Within RS-DDH, ordered Hg0.25Cd0.75Se0.5Te0.5 [Amm2, orthorhombic] (cell parameters taken from PbCd3Se2Te2) is found to have a theoretical band gap of 0.73 eV. CsCdYF6 [P312, trigonal] was studied in PET-MAD-S 1.6 (machine-learned potential), where its K0 equals 27 GPa. Within PBEsol, alpha-MgSO4 is found to have a VRH shear modulus G of 50.61 GPa, a Hill-averaged Young's modulus of 122.7 GPa, a Poisson's ratio (Voigt–Reuss–Hill average) of 0.213, an isotropic aggregate VP of 6.812 km/s and a vt (polycrystal) of 4.115 km/s. Within SevenNet-l3i5 (machine-learned potential), Zr2Cr3Ir [R-3m, rhombohedral] (cell parameters taken from Zr2V3Ir) (remark: without LO-TO splitting) is found to have a highest optical phonon frequency at Γ of 268 1/cm. half-Heusler LuNiSb was studied in PET-OMat-S (machine-learned potential), where its orientation-averaged phonon thermal conductivity at 300 K equals 10.89 W m-1 K-1 and its lattice thermal conductivity (κxx + κyy + κzz)/3 at 300 K with one isotope per element equals 11.09 W m-1 K-1. As measured, LuNiSb (F-43m) has a thermal conductivity of 5.9 W/(m K) (polycrystal, 300 K, less the electrons' part, laser flash). NiAu2CuSn2 [Immm, orthorhombic] was studied in r2SCAN, where its wavenumber of the lowest-lying optical phonon at the Brillouin zone centre (negative if imaginary) equals 50.97 1/cm. Within PBEsol, Cs2KLaCl6 [Fm-3m, cubic] (remark: without LO-TO splitting) is found to have a highest optical phonon frequency at Γ of 275 1/cm. Hf2ZnN [P63/mmc, hexagonal] (at 6 GPa) was studied in r2SCAN, where its cell parameter a equals 3.186 Å, its lattice parameter c equals 13.63 Å, its crystallographic density Dx equals 12.10 g/cc, its average nearest-neighbor distance ⟨dNN⟩ equals 2.373 Å, its distance from zinc to the closest atom in its first coordination shell equals 2.846 Å and its distance from Zn to its farthest first-shell neighbor equals 3.186 Å. Within r2SCAN, TaTe4 [P4/mcc, tetragonal] (ε_[001] = -0.8%, uniaxial) is found to have a cell parameter a of 6.623 Å, a lattice parameter c of 6.860 Å, a crystallographic density Dx of 7.630 g/cc, an average nearest-neighbor distance ⟨dNN⟩ of 2.888 Å, a distance from tantalum to the closest atom in its first coordination shell of 2.888 Å and a distance from Ta to its farthest first-shell neighbor of 2.888 Å. In the lab, unstrained TaTe4 (P4/mcc) shows a = 6.51, c = 6.81 Å (powder X-ray diffraction). LaAuGa3 [I4mm, tetragonal] was studied in r2SCAN, where its phonon-induced electrical resistivity parallel to the basal plane at 300 K equals 20.98 μΩ-cm, its phonon contribution to the c-axis resistivity at 300 K equals 24.50 μΩ-cm, its electron-phonon coupling strength λ equals 0.353 and its electronic mean free path ℓ at 300 K equals 10.77 nm. ZrPd2Cu [I4/mmm, tetragonal] was studied in HSE06, where its volume equals 15.5 Å3/atom. K4Pd2S5O [Cm, monoclinic] was studied in SevenNet-l3i5 (machine-learned potential), where its K0 equals 40 GPa. Within r2SCAN+D3(BJ), ordered GaTe0.125Se0.875 [P3m1, trigonal] (remark: without LO-TO splitting) is found to have a highest optical phonon frequency at Γ of 307 1/cm. Within SevenNet-0 (machine-learned potential), HfV3Ga2N2 [P3m1, trigonal] is found to have a K0 of 152 GPa. Within PBEsol, FrAgS [Cmcm, orthorhombic] is found to have a volume of 37.1 Å3/atom. SrYAu2Zn2 [P-3m1, trigonal] was studied in PET-OMat-S (machine-learned potential), where its elastic constant C44 equals 17.06 GPa, its Poisson's ratio (Voigt–Reuss–Hill average) equals 0.362, its isotropic aggregate VP equals 3.106 km/s, its vt (polycrystal) equals 1.444 km/s and its Debye temperature (elastic) equals 169.2 K.